Calculations on intermetallic HfFeIrGa (F$\bar{4}$3m) with r²SCAN (remark: may be too low, without LO-TO splitting) yield a phonon cutoff frequency of 233 1/cm.

With r²SCAN, we obtain for Ti(PO$_4$)F (C2/c) a phonon cutoff frequency of 1215 1/cm, a frequency of the uppermost LO branch as q → 0 of 1213 1/cm, an average phonon frequency of 475 1/cm, a Debye temperature from the mean phonon frequency of 911 K, a max. phononic bandgap width of 279 1/cm and an E$_{ZPE}$ of 88.3 meV atom⁻¹.

Calculations on KMnP$_4$O$_{12}$ (C2/m) with r2SCAN+U yield a phonon cutoff frequency of 1331 1/cm.

Calculations on NaH2PO4·2H2O (P212121) with r²SCAN yield a phonon cutoff frequency of 3722 1/cm, a frequency of the uppermost LO branch as q → 0 of 3722 1/cm, an average phonon frequency of 962 1/cm, a Debye temperature from the mean phonon frequency of 1846 K, a max. phononic bandgap width of 932 1/cm and an E$_{ZPE}$ of 178.9 meV atom⁻¹.

Experiment gives Mg3Sb2 (P-3m1) a Debye temperature of 241 K (single crystal, calorimetric, T^3 term of low-temperature heat capacity). Calculations on the magnesium antimonide Mg$_3$Sb$_2$ (P$\bar{3}$m1) with r2SCAN+rVV10 yield a phonon cutoff frequency of 305 1/cm, a frequency of the uppermost LO branch as q → 0 of 269 1/cm, an average phonon frequency of 155 1/cm, a Debye temperature from the mean phonon frequency of 297 K, a max. phononic bandgap width of 0 1/cm and an E$_{ZPE}$ of 28.8 meV atom⁻¹.

With r²SCAN, we obtain for AgCu$_2$SiF$_8$ (P$\bar{1}$) (remark: may be too low, without LO-TO splitting) a phonon cutoff frequency of 743 1/cm.

With r²SCAN, we obtain for Sr$_2$Sn(OH)$_8$ (P2$_1$/c) a phonon cutoff frequency of 3768 1/cm, an average phonon frequency of 881 1/cm, a Debye temperature from the mean phonon frequency of 1691 K, a max. phononic bandgap width of 1770 1/cm, an E$_{ZPE}$ of 163.9 meV atom⁻¹ and a specific heat at constant volume at 298 K of 0.647 J/g·K.

Calculations on the barium strontium bismuth oxide BaSrBi$_2$O$_6$ (P2$_1$) with r²SCAN yield a phonon cutoff frequency of 589 1/cm, a frequency of the uppermost LO branch as q → 0 of 589 1/cm, an average phonon frequency of 238 1/cm, a Debye temperature from the mean phonon frequency of 456 K, a max. phononic bandgap width of 0 1/cm and an E$_{ZPE}$ of 44.2 meV atom⁻¹.

With r²SCAN, we obtain for the copper fluoride Cu$_2$F$_5$ (C2/c) (remark: may be too low, without LO-TO splitting) a phonon cutoff frequency of 572 1/cm.

With r2SCAN+rVV10, we obtain for β-K2SO4-type Cs$_2$ZnCl$_4$ a phonon cutoff frequency of 318 1/cm, a frequency of the uppermost LO branch as q → 0 of 315 1/cm, an average phonon frequency of 120 1/cm, a Debye temperature from the mean phonon frequency of 231 K, a max. phononic bandgap width of 118 1/cm and an E$_{ZPE}$ of 22.4 meV atom⁻¹.

Calculations on ZnIrF6 (R-3) with r²SCAN yield a phonon cutoff frequency of 650 1/cm, an average phonon frequency of 278 1/cm, a Debye temperature from the mean phonon frequency of 534 K, a max. phononic bandgap width of 8 1/cm, an E$_{ZPE}$ of 51.8 meV atom⁻¹ and a specific heat at constant volume at 298 K of 0.450 J/g·K.

Experiment gives LiInSe2 (Pna21) a Debye temperature of 265 K (calorimetric, adiabatic microcalorimetry from 2 K). With r2SCAN+rVV10, we obtain for orthorhombic LiInSe$_2$ a phonon cutoff frequency of 369 1/cm, a frequency of the uppermost LO branch as q → 0 of 369 1/cm, an average phonon frequency of 181 1/cm, a Debye temperature from the mean phonon frequency of 347 K, a max. phononic bandgap width of 95 1/cm and an E$_{ZPE}$ of 33.7 meV atom⁻¹.

Calculations on Bi(SO$_4$)F (C2/m) with r²SCAN yield a phonon cutoff frequency of 1291 1/cm, a frequency of the uppermost LO branch as q → 0 of 1291 1/cm, an average phonon frequency of 422 1/cm, a Debye temperature from the mean phonon frequency of 810 K, a max. phononic bandgap width of 297 1/cm and an E$_{ZPE}$ of 78.5 meV atom⁻¹.

Calculations on Al$_2$GeTe (I$\bar{4}$2d) with r2SCAN+rVV10 yield a phonon cutoff frequency of 404 1/cm, a frequency of the uppermost LO branch as q → 0 of 404 1/cm, an average phonon frequency of 204 1/cm, a Debye temperature from the mean phonon frequency of 392 K, a max. phononic bandgap width of 49 1/cm and an E$_{ZPE}$ of 38.0 meV atom⁻¹.

Calculations on Y$_2$O$_2$(CN$_2$) (P6$_3$/mmc) with r²SCAN yield a phonon cutoff frequency of 2229 1/cm, an average phonon frequency of 462 1/cm, a Debye temperature from the mean phonon frequency of 887 K, a max. phononic bandgap width of 717 1/cm, an E$_{ZPE}$ of 86.0 meV atom⁻¹ and a specific heat at constant volume at 298 K of 0.503 J/g·K.

Calculations on CsHBrCl (Ima2) with r2SCAN+rVV10 yield a phonon cutoff frequency of 1502 1/cm, a frequency of the uppermost LO branch as q → 0 of 1502 1/cm, an average phonon frequency of 290 1/cm, a Debye temperature from the mean phonon frequency of 556 K, a max. phononic bandgap width of 559 1/cm and an E$_{ZPE}$ of 53.9 meV atom⁻¹.

Calculations on the barium bismuth gallium oxide BaBi$_2$Ga$_2$O$_7$ (C2) with r²SCAN yield a phonon cutoff frequency of 774 1/cm, a frequency of the uppermost LO branch as q → 0 of 774 1/cm, an average phonon frequency of 306 1/cm, a Debye temperature from the mean phonon frequency of 586 K, a max. phononic bandgap width of 62 1/cm and an E$_{ZPE}$ of 56.8 meV atom⁻¹.

Calculations on the strontium silver bismuth oxide Sr$_3$AgBiO$_6$ (R$\bar{3}$c) with r²SCAN yield a phonon cutoff frequency of 585 1/cm, an average phonon frequency of 245 1/cm, a Debye temperature from the mean phonon frequency of 470 K, a max. phononic bandgap width of 53 1/cm, an E$_{ZPE}$ of 45.6 meV atom⁻¹ and a specific heat at constant volume at 298 K of 0.351 J/g·K.

Calculations on the potassium mercury oxide K$_2$HgO$_2$ (I4/mmm) with r²SCAN yield a phonon cutoff frequency of 696 1/cm, a frequency of the uppermost LO branch as q → 0 of 696 1/cm, an average phonon frequency of 207 1/cm, a Debye temperature from the mean phonon frequency of 396 K, a max. phononic bandgap width of 295 1/cm and an E$_{ZPE}$ of 38.4 meV atom⁻¹.

Calculations on the barium copper magnesium fluoride BaCuMgF$_7$ (P2$_1$/c) with r²SCAN yield a phonon cutoff frequency of 579 1/cm, a frequency of the uppermost LO branch as q → 0 of 574 1/cm, an average phonon frequency of 281 1/cm, a Debye temperature from the mean phonon frequency of 539 K, a max. phononic bandgap width of 13 1/cm and an E$_{ZPE}$ of 52.3 meV atom⁻¹.

Calculations on trirutile LiFe$_2$F$_6$ (P4$_2$nm) with r2SCAN+U yield a phonon cutoff frequency of 583 1/cm, a frequency of the uppermost LO branch as q → 0 of 583 1/cm, an average phonon frequency of 285 1/cm, a Debye temperature from the mean phonon frequency of 547 K, a max. phononic bandgap width of 0 1/cm and an E$_{ZPE}$ of 53.0 meV atom⁻¹.

With r2SCAN+U, we obtain for V$_2$(SO$_4$)$_3$ (C2/c) a phonon cutoff frequency of 1377 1/cm, an average phonon frequency of 522 1/cm, a Debye temperature from the mean phonon frequency of 1001 K, a max. phononic bandgap width of 119 1/cm, an E$_{ZPE}$ of 97.0 meV atom⁻¹ and a specific heat at constant volume at 298 K of 0.685 J/g·K.

Measurements on Mg2SiO4 (forsterite, Pnma) find a Debye temperature of 767 K (from elastic constants). With r²SCAN, we obtain for Mg$_2$SiO$_4$ (P$\bar{3}$m1) a phonon cutoff frequency of 1085 1/cm, a frequency of the uppermost LO branch as q → 0 of 1085 1/cm, an average phonon frequency of 468 1/cm, a Debye temperature from the mean phonon frequency of 898 K, a max. phononic bandgap width of 143 1/cm and an E$_{ZPE}$ of 87.1 meV atom⁻¹.

Calculations on Na4OsH6 (R-3c) with r²SCAN yield a phonon cutoff frequency of 1820 1/cm, an average phonon frequency of 624 1/cm, a Debye temperature from the mean phonon frequency of 1197 K, a max. phononic bandgap width of 598 1/cm, an E$_{ZPE}$ of 116.0 meV atom⁻¹ and a specific heat at constant volume at 298 K of 0.560 J/g·K.